Simulation summary

Ca$_{6}$SnGeO$_{2}$ (P4/mmm, tetragonal) was studied in SevenNet-l3i5 (machine-learned potential) (remark: without LO-TO splitting), where its maximum zone-center phonon frequency (no LO-TO splitting) equals 304 1/cm.

Within PBEsol, Zn$_{3}$SSe$_{2}$ (P3m1, trigonal) (remark: without LO-TO splitting) is found to have a maximum zone-center phonon frequency (no LO-TO splitting) of 311 1/cm.

Within PET-OMAD-S (machine-learned potential), AlB2-type yttrium disilicide (remark: without LO-TO splitting) is found to have a maximum zone-center phonon frequency (no LO-TO splitting) of 421 1/cm.

Within PET-OMAD-S (machine-learned potential), Ag$_{6}$ZnSn (Pmm2, orthorhombic) (remark: without LO-TO splitting) is found to have a maximum zone-center phonon frequency (no LO-TO splitting) of 174 1/cm.

Within MACE-MPA-0 (machine-learned potential), alpha-trigermanium tetranitride (remark: without LO-TO splitting) is found to have a maximum zone-center phonon frequency (no LO-TO splitting) of 797 1/cm. In the lab, Ge3N4 (Fd-3m) shows a highest zone-centre phonon of 854 cm⁻¹ (polycrystal, Raman).

La2Cl3Br3 (P-6) was studied in PET-MAD-S 1.6 (machine-learned potential) (remark: without LO-TO splitting), where its maximum zone-center phonon frequency (no LO-TO splitting) equals 235 1/cm.

Within GFN1-xTB (tight binding), Al2PAs (P3m1) (remark: without LO-TO splitting) is found to have a maximum zone-center phonon frequency (no LO-TO splitting) of 388 1/cm.

merenskyite (palladium ditelluride) was studied in optB88-vdW (remark: without LO-TO splitting), where its maximum zone-center phonon frequency (no LO-TO splitting) equals 181 1/cm.

InAl$_{2}$P$_{2}$Sb (P3m1, trigonal) was studied in PET-MAD-S 1.6 (machine-learned potential) (remark: without LO-TO splitting), where its maximum zone-center phonon frequency (no LO-TO splitting) equals 426 1/cm.

Within PET-OMAD-S+D3(BJ) (machine-learned potential), Al$_{4}$Se$_{3}$S (P3m1, trigonal) (remark: without LO-TO splitting) is found to have a maximum zone-center phonon frequency (no LO-TO splitting) of 472 1/cm.

Within PET-MAD-S 1.6 (machine-learned potential), Ga2AsCl (Pmn21) (+2% biaxial strain in the (001) plane, other dimensions held) (remark: without LO-TO splitting) is found to have a maximum zone-center phonon frequency (no LO-TO splitting) of 285 1/cm.

InS (C2/m) (-1% biaxial strain in the (001) plane) was studied in revPBE+D3(BJ) (remark: without LO-TO splitting), where its maximum zone-center phonon frequency (no LO-TO splitting) equals 302 1/cm. Experimentally, unstrained InS (Pnnm) has a highest zone-centre phonon of 317.6 cm⁻¹ (single crystal, 300 K, Raman scattering).

Within SevenNet-l3i5 (machine-learned potential), AuCuSnBi (P3m1, trigonal) (biaxially strained by -2% in the (11$\bar{2}$0) plane) (remark: without LO-TO splitting) is found to have a maximum zone-center phonon frequency (no LO-TO splitting) of 168 1/cm.

Within PBE, ScTlSe2 (R-3m) (-1.2% uniaxial strain along [0001]) (remark: without LO-TO splitting) is found to have a maximum zone-center phonon frequency (no LO-TO splitting) of 255 1/cm.

Within PET-MAD-S 1.6 (machine-learned potential), a 2D sheet of indium(II) selenide (biaxial in-plane strain ε = +3%) (remark: without LO-TO splitting) is found to have a maximum zone-center phonon frequency (no LO-TO splitting) of 218 1/cm.

LiAuSe (P6$_{3}$/mmc, hexagonal) (with the lattice vectors of LiAuTe) was studied in PBE+D3(BJ) (remark: doubtful: it relaxed to a cell whose proportions differ from the given one's by over 8%; without LO-TO splitting), where its maximum zone-center phonon frequency (no LO-TO splitting) equals 264 1/cm.